* Zr3TiTa4Si4 (Amm2): PBEsol (remark: doubtful: it relaxed to a cell whose proportions differ from the given one's by over 8%) volume 17.4 Å³ per atom
* KScTe2 (P6_3/mmc): r2SCAN volume 32.7 Å³ per atom
* MgCdHg2S4 (Pm): optB88-vdW volume 25.7 Å³ per atom
* Na2HgSe2 (I4/mmm), (001) in-plane biaxial strain of -1.6%: PET-OMat-S (machine-learned potential) volume 29.8 Å³ per atom
* WMo3 (Cmmm): rev-vdW-DF2 volume 15.7 Å³ per atom
* MgNa2SnTe4 (I-4): rev-vdW-DF2 volume 36.8 Å³ per atom
* Sr2MgB2O6 (C2/m): PET-OMat-S (machine-learned potential) volume 11.7 Å³ per atom [expt.: volume = 11.35 Å³/atom (113 K, diffraction)]
* Hg3SeTe2 (I-4m2): PBEsol volume 32.5 Å³ per atom
* BaO (P4_2/mnm): PET-OMAD-S (machine-learned potential) volume 26.8 Å³ per atom
* CaGe4O9 (C2), (010) in-plane biaxial strain of +1%: rigid-ion Morse (force field) volume 12.9 Å³ per atom
* CsOsF6 (R-3m): HSE06 volume 19.8 Å³ per atom
* In3Al3N2As4 (P3m1): N12 volume 20.6 Å³ per atom